Computed values

In experiments on Ge (Fd-3m), the shear modulus is 54.8 GPa, the Young's modulus is 141 GPa (orientation average), the C11 is 128.5 GPa (cubic, 298 K), the C12 is 48.3 GPa (single crystal, 298 K, adiabatic), the C44 is 66.8 GPa (diamond cubic, single crystal, 298 K, n-type, 45 ohm cm) and the Poisson's ratio is 0.278 (diamond cubic, 125 to 375 K). SevenNet-l3i5 (machine-learned potential) predicts that diamond-cubic Ge has a shear modulus (Hill average) of 26.77 GPa, a Young's modulus (Hill average) of 69.96 GPa, an elastic constant C11 of 92.59 GPa, an elastic constant C12 of 44.19 GPa, an elastic constant C44 of 28.63 GPa and a Poisson's ratio (Hill average) of 0.307.
GFN1-xTB (tight binding) predicts that In3P2As (space group Imm2) has a shear modulus (Hill average) of 20.97 GPa, a Young's modulus (Hill average) of 56.56 GPa, a Poisson's ratio (Hill average) of 0.349, a Vickers hardness (empirical estimate) of 3.166 GPa, a longitudinal speed of sound in a polycrystal of 4.278 km/s and a transverse speed of sound in a polycrystal of 2.062 km/s.
DFT (LDA) gives Al5P2As2Sb (space group I-4m2) a shear modulus (Hill average) of 39.96 GPa, a Young's modulus (Hill average) of 101.9 GPa, an elastic constant C11 of 138.4 GPa, an elastic constant C12 of 32.28 GPa and an elastic constant C13 of 57.43 GPa.
PET-OMat-S (machine-learned potential) predicts that RuV (space group Pm-3m) (on the lattice of VFe) has a shear modulus (Hill average) of 122.6 GPa, a Young's modulus (Hill average) of 335.8 GPa, an elastic constant C11 of 552.5 GPa, an elastic constant C12 of 365.6 GPa, an elastic constant C44 of 147.2 GPa and a Poisson's ratio (Hill average) of 0.369.
MACE-MPA-0 (machine-learned potential) gives Ba8Bi4OH2 (space group I4/mmm) a shear modulus (Hill average) of 17.12 GPa, a Young's modulus (Hill average) of 42.52 GPa, an elastic constant C11 of 55.36 GPa, an elastic constant C12 of 17.39 GPa, an elastic constant C13 of 12.20 GPa and an elastic constant C33 of 53.01 GPa.
DFT-PBE predicts that NaSnP (space group P63mc) has a shear modulus (Hill average) of 18.02 GPa, a Young's modulus (Hill average) of 45.10 GPa, an elastic constant C11 of 76.24 GPa, an elastic constant C12 of 17.44 GPa and an elastic constant C13 of 14.08 GPa.
PET-MAD-S 1.6 (machine-learned potential) predicts that Zr6HfCN6 (space group Cm) has a shear modulus (Hill average) of 141.6 GPa and a Young's modulus (Hill average) of 346.2 GPa.
PET-MAD-S 1.6 (machine-learned potential) predicts that WZrC (space group Pm) has a shear modulus (Hill average) of 111.9 GPa, a Young's modulus (Hill average) of 286.6 GPa, a highest zone-centre vibration of the computed cell of 568.2 cm⁻¹ and an energy relative to the Ima2 order of -29.31 meV/atom.
In the lab, ZrBaO3 (Pm-3m) shows a shear modulus of 103 GPa (cubic perovskite) and a Young's modulus of 240.5 GPa (polycrystal, 96% dense, 298 K). DFT (LDA) gives cubic perovskite ZrBaO3 (started as P4mm) a shear modulus (Hill average) of 103.9 GPa, a Young's modulus (Hill average) of 260.2 GPa, an elastic constant C11 of 349.5 GPa, an elastic constant C12 of 87.87 GPa and an elastic constant C44 of 88.97 GPa.
DFT-PBE predicts that SiGe (space group Imm2) has a shear modulus (Hill average) of 41.70 GPa, a Young's modulus (Hill average) of 103.9 GPa, a Poisson's ratio (Hill average) of 0.245, a Vickers hardness (empirical estimate) of 6.296 GPa, a longitudinal speed of sound in a polycrystal of 5.877 km/s and a transverse speed of sound in a polycrystal of 3.414 km/s.
PET-OMAD-S (machine-learned potential) predicts that BiPbAu2Ca4 (space group R-3m) has a shear modulus (Hill average) of 16.98 GPa, a Young's modulus (Hill average) of 44.76 GPa, an elastic constant C11 of 70.57 GPa, an elastic constant C12 of 39.80 GPa, an elastic constant C13 of 27.77 GPa and an elastic constant C33 of 48.63 GPa.
r²SCAN+D3(BJ)-ATM predicts that ZrSi3O8 (space group P2/m) has a shear modulus (Hill average) of 171.7 GPa, a Young's modulus (Hill average) of 428.6 GPa, a Poisson's ratio (Hill average) of 0.248, a longitudinal speed of sound in a polycrystal of 10.45 km/s and a transverse speed of sound in a polycrystal of 6.044 km/s.
PET-OMat-S (machine-learned potential) gives NiPtFe2 (space group Pmm2) a shear modulus (Hill average) of 68.34 GPa, a Young's modulus (Hill average) of 180.2 GPa, a Poisson's ratio (Hill average) of 0.318, a longitudinal speed of sound in a polycrystal of 4.632 km/s, a transverse speed of sound in a polycrystal of 2.393 km/s and an elastic Debye temperature of 341.7 K.
MACE-MPA-0 (machine-learned potential) predicts that rutile VO2 has a shear modulus (Hill average) of 85.01 GPa, a Young's modulus (Hill average) of 224.6 GPa, an elastic constant C11 of 270.0 GPa, an elastic constant C12 of 165.6 GPa, an elastic constant C13 of 169.5 GPa and an elastic constant C33 of 347.2 GPa.
SevenNet-l3i5+D3(BJ) (machine-learned potential) gives Ca2BrI3 (space group P3m1) a shear modulus (Hill average) of 6.43 GPa, a Young's modulus (Hill average) of 16.71 GPa, an elastic constant C11 of 28.96 GPa, an elastic constant C12 of 10.85 GPa, an elastic constant C13 of 7.91 GPa and an elastic constant C33 of 17.71 GPa.
PW91+U predicts that GeSiO4 (space group Cmmm) has a shear modulus (Hill average) of 158.7 GPa and a Young's modulus (Hill average) of 390.2 GPa.
SevenNet-0 (machine-learned potential) predicts that MnCaS2 (space group R3m) (remark: not the ground state) has a shear modulus (Hill average) of 12.12 GPa, a Young's modulus (Hill average) of 33.28 GPa, an elastic constant C11 of 62.19 GPa, an elastic constant C12 of 35.44 GPa, an elastic constant C13 of 30.94 GPa and an elastic constant C33 of 72.78 GPa.
SevenNet-l3i5 (machine-learned potential) gives L12 Zn3Nb (space group Pm-3m) a shear modulus (Hill average) of 42.03 GPa, a Young's modulus (Hill average) of 113.7 GPa, an elastic constant C11 of 163.8 GPa, an elastic constant C12 of 111.2 GPa, an elastic constant C44 of 57.51 GPa and a Poisson's ratio (Hill average) of 0.353.
MACE-MPA-0 (machine-learned potential) gives H2CdSiO4 (space group Pm) a shear modulus (Hill average) of 64.34 GPa, a Young's modulus (Hill average) of 164.8 GPa, a Poisson's ratio (Hill average) of 0.280, a longitudinal speed of sound in a polycrystal of 6.511 km/s, a transverse speed of sound in a polycrystal of 3.597 km/s and an elastic Debye temperature of 582.0 K.
SevenNet-0 (machine-learned potential) predicts that NiPtFe6 (space group P4/mmm) (remark: doubtful: it relaxed to a cell whose proportions differ from the given one's by over 8%) has a shear modulus (Hill average) of 44.98 GPa, a Young's modulus (Hill average) of 127.7 GPa, an elastic constant C11 of 372.0 GPa, an elastic constant C12 of 162.2 GPa, an elastic constant C13 of 254.5 GPa and an elastic constant C33 of 291.5 GPa.
MACE-MPA-0 (machine-learned potential) predicts that Zr2Hf4C3N3 (space group Cm) has a shear modulus (Hill average) of 178.1 GPa, a Young's modulus (Hill average) of 437.7 GPa, a Poisson's ratio (Hill average) of 0.229, a longitudinal speed of sound in a polycrystal of 6.776 km/s, a transverse speed of sound in a polycrystal of 4.017 km/s and an elastic Debye temperature of 575.1 K.
SevenNet-0 (machine-learned potential) predicts that Cd2SbBr (space group P3m1) has a shear modulus (Hill average) of 5.98 GPa, a Young's modulus (Hill average) of 16.79 GPa, an elastic constant C11 of 44.05 GPa, an elastic constant C12 of 34.73 GPa, an elastic constant C13 of 18.65 GPa and an elastic constant C33 of 37.81 GPa.
Measurements on GeO2 (amorphous) find a Young's modulus of 43 GPa. Measurements on GeO2 (tetragonal, P42/mnm) find a shear modulus of 150 GPa. DFT (LDA) predicts that α-cristobalite GeO2 has a shear modulus (Hill average) of 27.24 GPa, a Young's modulus (Hill average) of 60.78 GPa, an elastic constant C11 of 57.36 GPa, an elastic constant C12 of 3.21 GPa and an elastic constant C13 of 15.40 GPa.
Measurements on TaB2 (P6/mmm) find a shear modulus of 228 GPa (powder) and a Young's modulus of 551 GPa. PET-MAD-S 1.6 (machine-learned potential) predicts that hexagonal TaB2 has a shear modulus (Hill average) of 200.2 GPa, a Young's modulus (Hill average) of 474.2 GPa, an elastic constant C11 of 501.6 GPa, an elastic constant C12 of 106.1 GPa, an elastic constant C13 of 158.8 GPa and an elastic constant C33 of 405.2 GPa.